Simulation summary

RPBE run on CsCl-type TlBr (space group Pm-3m) (remark: negative for an imaginary frequency, so the structure is unstable in this method) finished: ν_TO(Γ) = -29.6 cm^-1; vs lab value: zone-centre TO phonon 43 cm⁻¹ (infrared reflectivity oscillator fit)
r2SCAN+D4 run on monoclinic NiP2 finished: E_form = -0.44 eV per atom; vs lab value: formation enthalpy -129.3 kJ/mol, or -0.4467 eV/atom (298 K, relative to white phosphorus)
r2SCAN run on antiferroelectric orthorhombic PbHfO3 finished: static dielectric constant ε_0 = 82.6; vs lab value: static permittivity 90 (powder)
MS2 run on Ta4AlC3 MAX phase finished: single-crystal elastic constant C33 = 441 GPa, single-crystal elastic constant C44 = 151 GPa, single-crystal elastic constant C66 = 171 GPa
LDA run on ErCl3 (space group C2/m) finished: E_form = -2.49 eV per atom; vs lab value: formation enthalpy -970 kJ/mol (298 K)
optB86b-vdW run on monoclinic CuF2 finished: spin moment of copper = 0.61 μ_B; vs lab value: ordered moment 0.75 μB (monoclinic distorted rutile, for Cu, neutron powder diffraction)
RPBE run on TiS3 (space group P21/m) (remark: without LO-TO splitting) finished: highest Γ-point phonon frequency = 552 cm^-1; vs lab value: highest zone-centre phonon 559 cm⁻¹ (298 K, Ag mode, Raman)
AM05 run on Sr(OH)2 (space group Pnma) finished: calculated energy band gap = 4.22 eV
vdW-DF3-opt2 run on alpha-AlH3 finished: lattice constant a = 4.406 Å, c-axis lattice parameter = 11.822 Å; vs lab value: a = 4.449, c = 11.804 Å (α)
LDA run on Ag2GeS3 (space group Cmc2_1) finished: E_form = -0.23 eV per atom; vs lab value: formation enthalpy -198 kJ/mol (298 K, EMF)
PBE0 run on L12 FeNi3 finished: compression modulus = 186 GPa
revTPSS run on TlCuSe2 (space group I-42d) finished: lattice constant a = 5.893 Å, c-axis lattice parameter = 11.868 Å; vs lab value: a = 5.844, c = 11.65 Å (chalcopyrite, 298 K, low-temperature form)
AM05 run on Ti5Ge3 (space group P6_3/mcm) finished: E_form = -0.77 eV per atom; vs lab value: formation enthalpy -558 kJ/mol (give or take 0.052, by the third law with an estimated entropy, at 298 K, by Knudsen effusion mass spectrometry)
SCAN run on cubic BaZrO3 (space group Pm-3m) finished: calculated energy band gap = 3.71 eV; vs lab value: band gap 5.0 eV (perovskite, powder, optical spectroscopy)
vdW-DF-cx run on AlB2-type MnB2 (space group P6/mmm) finished: volume = 7.5 Å³/atom; vs lab value: volume 7.93 Å³/atom (diffraction)
BEEF-vdW, with its ensemble's spread run on tetragonal KO2 finished: E_form = -0.94 eV per atom; vs lab value: formation enthalpy -284.93 kJ/mol, or -0.98437 eV/atom (298 K)
r2SCAN run on stephanite (Ag5SbS4) finished: volume = 21.3 Å³/atom; vs lab value: volume 21.06 Å³/atom (diffraction)
r2SCAN+rVV10 run on KBO2 (space group R-3c) finished: E_coh = 5.73 eV per atom
revPBE+D3 run on rock-salt NbC (space group Fm-3m) finished: longitudinal acoustic velocity (v_L) = 8.82 km s⁻¹, transverse acoustic velocity = 5.30 km s⁻¹, Debye temperature θ_D = 781 K; vs lab value: Debye temperature 790 K (calorimetric, T³ term of the low-temperature heat capacity)
revTPSS run on hcp Ru finished: compression modulus = 350 GPa; vs lab value: bulk modulus 348 GPa (hcp, powder, 300 K, diamond-anvil cell x-ray diffraction)
HSEsol run on tetragonal γ-LiAlO2 finished: E_form = -2.88 eV per atom; vs lab value: formation enthalpy -1190 kJ/mol (298 K, Kubaschewski's thermochemical tables)
PBE run on 1T-VSe2 (space group P-3m1) finished: E_form = -0.70 eV per atom
LAK run on Mg10Si3O14(OH)4 (space group Pnn2) finished: compression modulus = 155 GPa; vs lab value: Mg10Si3O14(OH)4 (superhydrous phase B, Pnnm): bulk modulus 132.2 GPa (300 K, Birch-Murnaghan fit, pressure derivative fixed at 5.8, in situ X-ray diffraction)
HSE06+D3 run on Na6Si3OS8 (space group P2_1/c) finished: calculated minimum direct band gap = 4.86 eV